Computed values

| compound | space group | case | functional | remark | conduction band minimum below the vacuum level [eV] | observed |
|---|---|---|---|---|---|---|
| zinc blende aluminum arsenide (110) | - | 12.2 Å thick layer | HSE06@PBE | - | 4.03 | AlAs (zincblende, F-43m): electron affinity = 3.5 eV (298 K) |
| Ga2AlN3 | Imm2 | (010) surface, 14.3 Å film | GGA-PBE | - | 3.88 | - |
| Pb5S3Se2 | R-3m | (11-20) surface, 4.2 Å film | GGA-PBEsol | - | 3.17 | - |
| MgZn2S3 | - | (010) film, about 12 Å thick ({110} on the underlying cubic axes) | r²SCAN | - | 2.94 | - |
| mercuric sulfate (100) | Pmn2₁, orthorhombic | 13.1 Å thick layer | r²SCAN | - | 5.90 | - |
| Pb₆S₃Se₂Te (100) | C2/m, monoclinic | 12.8 Å thick layer | GGA-PBEsol | - | 3.71 | - |
| GeSb₂Se₂Te₂ | R3m, rhombohedral | sheet, number of layers: 2 | rev-vdW-DF2 | doubtful | 4.75 | - |
| NbFeSb | F-43m | (110) surface, 4.2 Å film | r²SCAN | doubtful | 4.14 | - |
| gallium(II) sulfide | P6₃mc, hexagonal | sheet, number of layers: 2 | HSE06@PBE | - | 3.62 | - |
| Mg2PCl | P-6m2 | (11-20) surface, 9.0 Å film | GGA-PBE | - | 3.20 | - |
| Hf₂ZrS₃Se₃ | - | neutral sulfur-on-selenium antisite (S_Se) (next to 1 Hf and 2 Zr) in a sheet, supercell of 27 atoms | GGA-PBE | - | 5.11 | - |
| 6H-zinc sulfide (101̄0) | - | 11.1 Å thick layer | GGA-PBE | - | 4.22 | ZnS (cubic, F-43m): electron affinity = 3.9 eV (298 K) |
| K₄ZnP₂ (potassium zinc phosphide) | R3̄m, rhombohedral | (112̄0) surface plane, 5.7 Å thick layer | LDA | - | 1.77 | - |
| ScHgGaO₄ (scandium mercury gallium oxide) | R3m, rhombohedral | (112̄0) surface plane, 6.7 Å thick layer | GGA-PBE | - | 4.20 | - |
| beta-gallium oxide (100) | C2/m, monoclinic | 6.0 Å thick layer | GGA-PBEsol | - | 4.86 | electron affinity = 4 eV (single crystal, (100) face, photoemission spectroscopy) |
| Al₄P₃As (112̄0) | R3m, rhombohedral | 7.8 Å thick layer | LDA | - | 4.53 | - |